DFT results

CaUSi4 (space group Pmma) by PBEsol (remark: not the ground state) → volume 18.2 Å³/atom
scrutinyite-type tin dioxide by SCAN → volume 11.9 Å³/atom; vs expt.: SnO2 (P42/mnm): volume = 11.92 Å³/atom (diffraction)
Rb2TeBr2Cl2I2 (space group C2/m, No. 12), uniaxial strain ∥ [010]: -4.5% by rVV10 → computed band gap 1.87 eV
In3Hf5 (space group Cmmm, No. 65) by PBEsol → volume 21.0 Å³/atom
Ga3CuLa (space group I4mm, No. 107), ε = +2% along [110], all other strain components zero by r2SCAN → mean distance to the nearest neighbour 2.594 Å, shortest distance from Ga to its first shell of neighbours 2.424 Å, longest distance from Ga to its first shell of neighbours 2.684 Å
IrSbP (space group P2_1/c, No. 14) by HSE06 → formation energy -0.75 eV/atom
SnSiP2 (space group I-42d, No. 122) by r2SCAN → volume 21.7 Å³/atom
Au6PdMg (space group I4/mmm, No. 139) by v2-sregTM → density of states within about 0.2 eV of the Fermi level 0.304 states/eV per atom